First-principles data

## MnCr$_2$B in Pnma, #62
GGA-PBE results
magnetic moment per atom: 0.00 Bohr magnetons per atom

## MnSb$_2$F$_{12}$ in P-1, #2
r2SCAN+rVV10 results
max. atomic spin moment m$_s$: 4.622 Bohr magnetons

## YAl2 in Fd-3m
GGA-PBE results
remark: doubtful
ΔE$_f$: -0.54 eV/atom
observed: formation enthalpy = -151 kJ/mol (298 K)

## FeMn$_2$CSn in P4/mmm, #123, uniaxially strained by +3% along [100]
r²SCAN results
magnetic moment per atom: 1.50 Bohr magnetons per atom

## ordered Ga$_{0.5}$Al$_{0.5}$Sb$_{0.375}$As$_{0.625}$ in Pm, #6
HSEsol results
computed smallest direct gap: 0.891 eV

## TiSi$_3$O$_8$ in P3, #143
r²SCAN results
volume: 17.4 Å3/atom

## ReMoSe$_4$, two-dimensional (2D) nanosheet, -0.75% in-plane biaxial strain
PW91 results
average DOS within approximately ±0.2 eV of the Fermi level: 0.407 states/eV per atom

## LiPtSc$_2$ in Fm-3m, #225
DFT-LDA results
computed band gap: 0.00 eV

## ordered In$_{0.75}$Ga$_{0.25}$Se$_{0.5}$S$_{0.5}$ in P3m1, #156, +3% (0001) biaxial strain, out-of-plane dimension fixed
PBE+D3(BJ) results
computed band gap: 0.33 eV

## WVN in Cm, #8
PET-MAD-S 1.6 (machine-learned potential) results
ΔE$_f$: -0.63 eV/atom

## ε-In$_2$S$_3$, +3% (11-20) biaxial strain, out-of-plane dimension fixed
HSE06@PBE results
remark: doubtful: the step to a band edge, which was taken from another method's bands, may not hold here
computed band gap: 0.96 eV
observed: unstrained In2S3 (β, I41/amd): band gap = 2.1 eV (indirect)

## SbAsN$_2$, two-dimensional (2D) nanosheet, +1.5% in-plane biaxial strain
GGA-PBE results
mean nearest-neighbour (NN) spacing: 1.961 Å
vertical height h between the lowest and highest atoms: 2.452 Å
shortest center-to-vertex distance in the As coordination polyhedron: 1.909 Å
d$_{max}$ from As to its first coordination shell: 1.948 Å

## Cr$_4$Ru$_2$O$_{11}$ in C2/m, #12
PBE+U results
ΔE$_f$: -1.53 eV/atom

## Nb$_2$O$_5$ in I4/mmm, #139
GGA-PBE results
computed smallest direct gap: 1.074 eV
observed: Nb2O5 (orthorhombic T-phase, Pbam): band gap = 3.42 eV (powder, UV-vis spectroscopy)

## ordered Sn$_{0.25}$Si$_{0.75}$C in P-43m, #215, (111) plane strained biaxially by +0.5%
PBE0@PBE results
computed smallest direct gap: 3.115 eV

## HfSe2, sheet
HSEsol results
computed band gap: 1.33 eV

## Au$_3$Ni$_5$ in I4/mmm, #139, (110) plane strained biaxially by -1%
SevenNet-0 (machine-learned potential) results
volume: 13.6 Å3/atom

## CsCl-type LaMg
GGA-PBEsol results
average DOS within approximately ±0.2 eV of the Fermi level: 1.008 states/eV per atom
mean carrier speed at the Fermi energy: 3.741 10⁵ m/s
polycrystalline shear modulus in the Voigt-Reuss-Hill approximation: 21.83 GPa
VRH-averaged elastic modulus E: 54.76 GPa
single-crystal elastic constant C11: 48.94 GPa
single-crystal elastic constant C12: 31.15 GPa

## ordered WS$_{0.5}$Se$_{1.5}$ in P-6m2, #187, uniaxially strained by -2% along [11-20]
PBE+D3(BJ) results
volume: 19.0 Å3/atom

## NiAs-type MnSb in P6$_3$/mmc, #194
LAK results
magnetic moment per atom: 1.78 Bohr magnetons per atom
observed: saturation moment per atom = 1.75 μB

## Sn$_3$TiS$_7$Se in P3m1, #156, uniaxially strained by -4.5% along [11-20]
rev-vdW-DF2 results
volume: 22.0 Å3/atom

## MgCa in Imma, #74
MS2 results
remark: doubtful: it includes the strain energy of another functional's geometry
ΔE$_f$: 0.04 eV/atom

## rock-salt PbS
DFT-LDA results
maximum zone-centre phonon frequency ω$_{max}$ of the modelled cell: 214.9 cm^-1
directionally averaged hole effective mass (harmonic mean): 0.139 m₀
observed: hole mass = 0.1 m_e (halite, density-of-states)

## Sr2BiNbSe6 in P4/mmm
MACE-MPA-0 (machine-learned potential) results
remark: without LO-TO splitting
ω$_{max}$(Γ): 214 cm^-1